| compound | symmetry | case | observed | method | result |
|---|---|---|---|---|---|
| LiNbO3-type magnesium metasilicate | - | +3% [0001] uniaxial strain, lateral dimensions fixed | unstrained MgSiO3 (Pbca): electronic permittivity = 2.66 (along c, 60 K, polarised infrared reflectance); unstrained MgSiO3 (enstatite, Pbca): size of the birefringence = 0.009 (single crystal, at 589 nm, natural mineral, gamma minus alpha); unstrained MgSiO3 (phase not stated): refractive index = 1.65 (at 589 nm) | GGA-PBE | lowest Γ-point phonon frequency excluding acoustic modes (imaginary reported as negative) 269.7 cm^-1; ⟨ε_∞⟩ 3.421; direction-averaged n(0) 1.849; birefringence Δn (n_e − n_o) 0.032 |
| orthorhombic AlTlMg2Br8 | Cmmm, No. 65 | - | - | GGA-PBEsol | heat of formation -1.25 eV per atom |
| hexagonal ordered InGa0.5Al0.5O3 | P-6m2, No. 187 | (0001)-plane biaxial strain: +2.4% | - | GGA-PBEsol | lattice parameter a 3.373 Å; lattice constant c 11.72 Å; density 6.077 g cm⁻³; nearest-neighbor distance averaged over all atoms 1.970 Å; shortest In–neighbor distance in the first coordination shell 2.201 Å; longest In–X distance (X = first-shell neighbor) 2.202 Å |
| tetragonal ordered Si0.5Ge0.5 | I-4m2, No. 119 | - | Si0.5Ge0.5 (alloy, amorphous): optical gap = 1.45 eV (film, hydrogenated a-Si,Ge:H, about 50 at.% Ge, glow discharge, Tauc plot) | AM05 | theoretical VBM–CBM gap 0.00 eV |